| compound | space group | system | method | remark | result | experimental value |
|---|---|---|---|---|---|---|
| C₈H₂₀AsLiO₄ | C2/c | at p = 12 GPa | r²SCAN+D3(BJ) | doubtful: two programs disagree under rVV10 | highest spin magnetic moment among all atomic sites 0.783 μ_B | - |
| RbTiBr₃ | P6₃/mmc | -0.8% isotropic strain within the (11-20) plane | OFR2 | doubtful: the k-mesh, or the interpolation on it, may be too coarse | highest spin magnetic moment among all atomic sites 1.073 μ_B | - |
| CuMnO₂ | P-1 | -2% axial strain in the [100] direction | r2SCAN meta-GGA | - | highest spin magnetic moment among all atomic sites 3.683 μ_B; E_strained − E_unstrained 3.494 meV per atom; longitudinal stress in uniaxial tension (+) or compression (−) -4.619 GPa | unstrained CuMnO2 (triclinic low-temperature crednerite (C-1 setting), P-1): ordered moment = 3.03 μB (for Mn, 4 K, neutron powder diffraction) |
| Cs2CaMn2Te4 | C2/m | +1.6% biaxial strain in the (010) plane | DFT (PBEsol) | - | highest spin magnetic moment among all atomic sites 3.951 μ_B; E_strained − E_unstrained 2.276 meV per atom; average of the two in-plane principal stresses (tension taken as positive) 0.683 GPa | - |
| C12H8Br2CuN4 | P-1 | - | vdW-DF-cx | doubtful: the run may have ended in a false, metastable or unconverged electronic or spin state | highest spin magnetic moment among all atomic sites 0.000 μ_B | - |
| SnMn2F6 | P-31m | - | DFT (PBEsol) | - | highest spin magnetic moment among all atomic sites 4.540 μ_B | - |
| Sc3RuCo2Ga3 | P-62m | - | DFT (PBEsol) | doubtful | highest spin magnetic moment among all atomic sites 0.274 μ_B | - |
| VSn₄ | I-42m | [100] axis strained by +2%, remaining dimensions unchanged | DFT (PBEsol) | doubtful | highest spin magnetic moment among all atomic sites 1.329 μ_B | - |
| MnIr₃O₈ | R-3m | [11-20] axis strained by +2%, remaining dimensions unchanged | HSE06 hybrid DFT | doubtful: the cells may be in different spin or electronic states, so their differences needn't come from the stated change | highest spin magnetic moment among all atomic sites 3.447 μ_B | - |
| Ba₂Fe₂O₅ (dibarium ferrite) | P4/mmm | moments aligned in the same direction | DFT (PBEsol) | - | highest spin magnetic moment among all atomic sites 2.863 μ_B; density of states N(E) averaged over approximately E_F ± 0.4 eV 0.458 states/eV per atom; spin polarization near the Fermi level -27.46 % | BaFeO2.5 (monoclinic vacancy-ordered perovskite, P21/c): ordered moment = 4.2 μB (for Fe, 300 K, neutron powder diffraction) |
| HfTi₂Cr₂N₅ | R3m | R3m site ordering, fraction of unlike pairs = 30% | HSE06 hybrid DFT | not the ground state | highest spin magnetic moment among all atomic sites 2.502 μ_B | - |
| Sc2CoSn | P4/mmm | - | HSE06 hybrid DFT | doubtful | highest spin magnetic moment among all atomic sites 1.701 μ_B | - |